Computed values

With PBEsol, we obtain for Ba2CaS3 in Immm a reciprocal of the direction-averaged inverse hole effective mass of 0.552 m_e, a G_H of 28.45 GPa, an isotropic Young's modulus in the Voigt–Reuss–Hill (VRH) scheme of 71.57 GPa, a Poisson's ratio (Voigt–Reuss–Hill average) of 0.258 and an aggregate compressional wave velocity V_P of 4.684 km s⁻¹.

With PBEsol, we obtain for Lu4PAsBiSb in P2/m a lowest Γ-point phonon frequency excluding acoustic modes (imaginary reported as negative) of 58.55 1/cm.

Calculations on Ag2MgHgF6 in R3 (on the lattice of Na2MgHgF6) with GW (G₀W₀@PBEsol) yield a calculated band-gap energy of 3.56 eV.

With HSE06, we obtain for ZnCd3Sb8 in P1 a mean separation ⟨d⟩ between cadmium and its 4 closest neighbors of 2.839 angstrom.

Calculations on Sc3GeO in Pm-3m with PBEsol (remark: without LO-TO splitting) yield a maximum zone-center phonon frequency (no LO-TO splitting) of 530 1/cm.

With PBEsol, we obtain for Hf2PbGeO8 in Cmm2 (on the lattice of Hf2SnGeO8) a calculated minimum direct band gap of 1.611 eV.

Calculations on Sr3PN in Cm with PET-OMat-S (machine-learned potential) yield a bulk modulus of 32 GPa.

Calculations on Mg2ZnCd3O6 in P1 with r²SCAN+D4 yield an effective mass of electrons of 0.22 m_e.

With PET-OMAD-S (machine-learned potential), we obtain for SiSn in P63mc (+1% biaxial strain in the (0001) plane) (remark: without LO-TO splitting) a maximum zone-center phonon frequency (no LO-TO splitting) of 338 1/cm.

With LDA, we obtain for TaAu in P4/nmm an E_f of -0.13 eV/atom.

Calculations on Cu2Ti4SbP5 in Fmm2 with PBEsol+DMFT yield a largest local d moment surviving at long times in the paramagnet of 0.134 Bohr magnetons, a maximum equal-time d-shell moment of 1.616 Bohr magnetons and a quasiparticle mass enhancement of 1.131.

Calculations on Rh3AgGa2 in P2/m with optPBE-vdW yield a V/N of 14.7 Å³ per atom.

With vdW-DF-cx, we obtain for Y2MoO6 in I-42m an effective mass of electrons of 2.61 m_e.

Calculations on CdGaBiTe in R3m with PET-OMAD-S (machine-learned potential) (remark: metallic, and in good metals electrons carry most of the heat; the lattice part leaves out scattering by electrons, so may be too high) yield a lowest Γ-point phonon frequency excluding acoustic modes (imaginary reported as negative) of 27.55 1/cm, a κ_l,avg (300 K) of 5.434 W/mK, a phonon thermal conductivity κ_ph in the plane normal to c at 300 K of 5.643 W/mK, a c-axis component of the lattice thermal conductivity tensor at 300 K of 5.017 W/mK and a directionally averaged lattice thermal conductivity at 300 K without isotope scattering of 5.496 W/mK.

With HSE06, we obtain for TiW5Sb2 in P-4m2 an E_f of 0.23 eV/atom.

Calculations on SeAs2O6F2 in P-3 with HSE06+D3 yield a mass density of 3.791 g/cm³, an average nearest-neighbor distance of 1.711 angstrom, a lattice parameter a of 5.117 angstrom, a c lattice constant of 7.009 angstrom and a mean separation ⟨d⟩ between arsenic and its 4 closest neighbors of 1.683 angstrom.

With LDA, we obtain for orthorhombic CsPbBr3 (+2.4% uniaxial strain along [100], other dimensions held) a calculated minimum direct band gap of 2.789 eV.

With WC, we obtain for Ti5Te in Cmmm (at 12 GPa) an electronic DOS in a window of about ±0.2 eV centered on the Fermi energy of 1.329 states/eV per atom.

Calculations on ZrWV4 in F-43m with MACE-MPA-0 (machine-learned potential) yield a G_H of 60.74 GPa, an isotropic Young's modulus in the Voigt–Reuss–Hill (VRH) scheme of 165.0 GPa, an elastic modulus C11 of 259.5 GPa, an elastic modulus C12 of 160.6 GPa, an elastic modulus C44 of 69.72 GPa and a Poisson's ratio (Voigt–Reuss–Hill average) of 0.358.

With PBEsol, we obtain for CuCd2GaTe4 in I-42m a lowest Γ-point phonon frequency excluding acoustic modes (imaginary reported as negative) of 42.69 1/cm.

Calculations on AgCu2Pt in I-4m2 with PBEsol (remark: without LO-TO splitting) yield a maximum zone-center phonon frequency (no LO-TO splitting) of 217 1/cm.

With PET-MAD-S 1.6 (machine-learned potential), we obtain for Y5LaN6 in C2/m a G_H of 107.5 GPa, an isotropic Young's modulus in the Voigt–Reuss–Hill (VRH) scheme of 258.0 GPa, a Poisson's ratio (Voigt–Reuss–Hill average) of 0.200, an aggregate compressional wave velocity V_P of 6.896 km s⁻¹, an isotropic aggregate V_S of 4.224 km s⁻¹ and a Debye temperature Θ_D from the average sound velocity of 558.8 K.

With r²SCAN+rVV10, we obtain for Sr3Fe2O5 in Immm (at 6 GPa) a total magnetic moment per atom of 0.71 μB/atom.

Calculations on cubic Sr2Si in Fm-3m (-0.8% biaxial strain in the (001) plane) with CHGNet 0.3.0 (machine-learned potential) yield a V/N of 36.3 Å³ per atom. Experimentally, unstrained Sr2Si (Pnma) has a volume of 33.35 Å³/atom (diffraction).

Calculations on CuAuTe2 in P3m1 with PBEsol yield a bulk modulus of 63 GPa.

With WC, we obtain for L12 CrPt3 in Pm-3m (+1.5% biaxial strain in the (001) plane, other dimensions held) a total magnetic moment per atom of 0.66 μB/atom. Measurements on unstrained CrPt3 (Cu3Au type, Pm-3m) find a saturation moment per atom of 0.545 μB (0 K, ordered state).

Calculations on Ba2SrLa3N3O3 in Cm with SOGGA11 yield a reciprocal of the direction-averaged inverse hole effective mass of 1.060 m_e.

With r2SCAN, we obtain for GdCuOSe in P4/nmm a highest spin magnetic moment among all atomic sites of 6.912 Bohr magnetons.

Calculations on Mn3Pt in Pm-3m with r2SCAN yield an electronic DOS in a window of about ±0.2 eV centered on the Fermi energy of 0.797 states/eV per atom, a Fermi velocity averaged over the Fermi surface of 3.594 10⁵ m/s, a spin polarization near the Fermi level of -16.84 % and a highest spin magnetic moment among all atomic sites of 3.432 Bohr magnetons. Experiment gives Mn3Pt (Pm-3m) an ordered moment of 3 μB (for Mn, give or take 0.3, at 77 K, by neutron diffraction, on a powder).

With GW (G₀W₀@r²SCAN), we obtain for Ga7P5As2 in R3m a calculated minimum direct band gap of 2.042 eV.

Calculations on SrCo2Ge2 in I4/mmm with r²SCAN+rVV10 yield a V/N of 17.2 Å³ per atom.

Calculations on NbPd4 in I4/m with r2SCAN yield an electronic DOS in a window of about ±0.2 eV centered on the Fermi energy of 0.710 states/eV per atom.